PBE predicts that InAlSb2 (P-4m2) has a Debye temperature from elastic constants of 230.5 K.
PET-OMat-S (machine-learned potential) gives FeLiPO₄ (R3̄, no. 148) (+4.5% biaxial strain parallel to (0001)) (remark: not the ground state) an atomic volume of 12.6 Å³ per atom. Measurements on unstrained FeLiPO4 (Pnma) find a volume of 10.41 Å³/atom (293 K, diffraction).
HSEsol gives FeNaSe₂ (C222₁, no. 20) a calculated lowest direct band-gap energy E_dir of 1.794 eV and a largest local spin magnetic moment μ_spin of 3.611 Bohr magnetons.
PBE gives CoCuAl2 (P4mm) a ΔEf of -0.23 eV per atom.
PBEsol gives a 2D sheet of MoTiSeTe₃ a DOS within ~0.2 eV of EF of 0.620 states/eV per atom.
LDA predicts that AlIn₂N₂As (P3m1, no. 156) has a ΔEf of -0.27 eV per atom.
r²SCAN0 gives ordered MgS₀.₈Se₀.₂ (R3m, no. 160) a calculated band-gap energy of 4.86 eV.
WC predicts that a 2D sheet of GeSb₂Te₄ has a calculated band-gap energy of 0.28 eV.
PBE+D3(BJ) predicts that MoReS4 (Pm) has a DOS within ~0.2 eV of EF of 0.470 states/eV per atom.
PET-OMat-S (machine-learned potential) predicts that Ti₃Sr₂BaO₉ (P4/mmm, no. 123) (uniaxial [110] strain of -1.5%) has an energy difference ΔE with respect to the unstrained lattice of 2.441 meV/atom and a stress along the uniaxial loading direction (positive for tension) of -4.167 GPa.
PBEsol predicts that half-Heusler NiDySb has a DOS within ~0.2 eV of EF of 2.881 states/eV per atom, an average band velocity magnitude at EF of 0.372 10⁵ m/s, a degree of spin polarisation around EF of -96.33 % and a largest local spin magnetic moment μ_spin of 4.798 Bohr magnetons.
SevenNet-0+D3(BJ) (machine-learned potential) gives NbPb₂AlO₆ (Pmm2, no. 25) an atomic volume of 12.6 Å³ per atom.
PBEsol predicts that ordered Ga₀.₈Al₀.₂N (I4̄m2, no. 119) (-0.75% biaxial strain parallel to (100)) has an atomic volume of 11.2 Å³ per atom.
PET-OMAD-S (machine-learned potential) predicts that VNb₃C₂N₂ (P3m1, no. 156) has a ΔEf of -0.80 eV per atom.
PBEsol predicts that GaAlN2 (P3m1) (+1% biaxial strain in the (0001) plane) has an atomic volume of 11.1 Å³ per atom.
PBEsol predicts that Mg4AsCl5 (P-62m) has a calculated lowest direct band-gap energy E_dir of 2.491 eV.
r2SCAN gives NbTaTi2Si4 (Pmmm) an atomic volume of 15.1 Å³ per atom.
PBE gives CrAgSe₂ (R3m, no. 160) (biaxially strained by +3% in the (112̄0) plane, cell otherwise fixed) a largest local spin magnetic moment μ_spin of 2.841 Bohr magnetons, an energy difference ΔE with respect to the unstrained lattice of 17.09 meV/atom and a mean in-plane stress (negative in compression) of 4.125 GPa. In experiments on unstrained CrAgSe2 (R3m), the ordered moment is 2.55 μB (for Cr, powder neutron diffraction).
PET-OMat-S (machine-learned potential) predicts that In5Al2N7 (C2) (+0.8% biaxial strain in the (001) plane) has an atomic volume of 14.4 Å³ per atom.
optB88-vdW predicts that a 2D sheet of SnS₂ has an electron affinity χ of 5.63 eV.
rSCAN predicts that rhombohedral BiFeO3 (R3c) (remark: not the ground state) has a net magnetization of 1.00 μB per atom. Experiment gives BiFeO3 (perovskite) a saturation moment per atom of 0.01 μB (in a saturating field, 5 K, weak ferromagnetism of canted antiferromagnet, epitaxial film, SQUID magnetometry).
rev-vdW-DF2 gives PbSnO2 (P4mm) (+3.6% biaxial strain in the (001) plane) a lattice constant a of 4.062 Å, a lattice parameter c of 4.726 Å, a ρ of 7.623 g/cc, a mean distance to the closest neighbouring atom of 2.295 Å, a minimum distance from Pb to its nearest neighbors of 2.389 Å and a longest Pb–X distance (X = first-shell neighbor) of 2.389 Å.
GFN1-xTB (tight binding) predicts that AlB₃N₄ (Amm2, no. 38) (at 1.5 gigapascals) (remark: doubtful: it relaxed to a cell whose proportions differ from the given one's by over 8%) has an atomic volume of 10.8 Å³ per atom.
RPBE predicts that ordered InAs₀.₅Sb₀.₅ (P4̄m2, no. 115) (remark: without LO-TO splitting) has a maximum zone-center phonon frequency (no LO-TO splitting) of 185 cm^-1.